First-principles data

compound; space group; system; functional; result; measured
Sn2GeSi; P3m1; -; r²SCAN; "cell length a 4.278 angstrom; c-axis lattice parameter 14.14 angstrom"; -
Ga3AlP4; Cm; -; GGA-PBE; "cell length a 6.741 angstrom; b lattice parameter 3.894 angstrom; c-axis lattice parameter 12.91 angstrom; mass per unit volume 3.584 g/cm3; mean nearest-neighbour (NN) spacing 2.382 angstrom; mean Al–neighbor distance (4 nearest neighbors) 2.381 angstrom"; -
FeB-type TiSi; Pnma; In substituting for Si, 1 in 16; GGA-PBE; "cell length a 6.585 angstrom; b lattice parameter 3.678 angstrom; c-axis lattice parameter 5.046 angstrom; mean dopant–neighbour distance over the 9 closest atoms 2.716 angstrom; relative change in volume per atom 2.368 %"; -
AlB2-type MnB2; P6/mmm; -; r²SCAN; "cell length a 3.008 angstrom; c-axis lattice parameter 3.024 angstrom"; a = 3.006, c = 3.037 Å (powder X-ray diffraction)
ZrPCl; P3m1; S substituting for Cl, under +2.4% of biaxial strain in the (0001) plane, 1 in 9; PBE+D3(BJ); "cell length a 3.744 angstrom; c-axis lattice parameter 5.782 angstrom; mean dopant–neighbour distance over the 3 closest atoms 2.588 angstrom; relative change in volume per atom -1.449 %"; -
ordered Zr0.5Hf0.5O2; P-4m2; Ta substitutional on Hf, 1/4 substitution; GGA-PBEsol; "cell length a 3.577 angstrom; c-axis lattice parameter 5.110 angstrom; mean dopant–neighbour distance over the 4 closest atoms 1.978 angstrom; relative change in volume per atom -0.433 %"; -
ordered CrP0.5As0.5; Pmn21; -; GGA-PBEsol; "cell length a 3.111 angstrom; b lattice parameter 5.463 angstrom; c-axis lattice parameter 5.985 angstrom; mass per unit volume 6.852 g/cm3; mean nearest-neighbour (NN) spacing 2.317 angstrom; shortest interatomic distance d_min 2.274 angstrom"; -
monoclinic CsHSO4; -; -; GGA-PBE; "cell length a 8.404 angstrom; b lattice parameter 5.988 angstrom; c-axis lattice parameter 11.32 angstrom; lattice parameter β (conventional cell) 120.1 °"; a = 7.781, b = 8.147, c = 7.722 Å (single crystal, single-crystal X-ray diffraction, on the paper's own axes)
Ti3NbN4; R-3m; -; DFT-LDA; "cell length a 2.975 angstrom; c-axis lattice parameter 29.49 angstrom"; -
CrTaO4; Cmmm; -; GGA-PBEsol; "cell length a 6.448 angstrom; b lattice parameter 6.555 angstrom; c-axis lattice parameter 3.039 angstrom; mass per unit volume 7.678 g/cm3; mean nearest-neighbour (NN) spacing 1.974 angstrom; shortest interatomic distance d_min 1.969 angstrom"; -
Pt3SSe3Te2; P3m1; Sb substitutional on Se (site 3 of 3), 1/12 substitution; PBE+D3(BJ); "cell length a 3.855 angstrom; c-axis lattice parameter 14.62 angstrom; mean dopant–neighbour distance over the 3 closest atoms 2.652 angstrom; relative change in volume per atom 0.687 %"; -
minium (Pb3O4); -; Sn substitutional on Pb (6-fold site), 1/12 substitution; GGA-PBEsol; "cell length a 8.807 angstrom; c-axis lattice parameter 6.602 angstrom; mean dopant–neighbour distance over the 6 closest atoms 2.099 angstrom; relative change in volume per atom -1.495 %"; -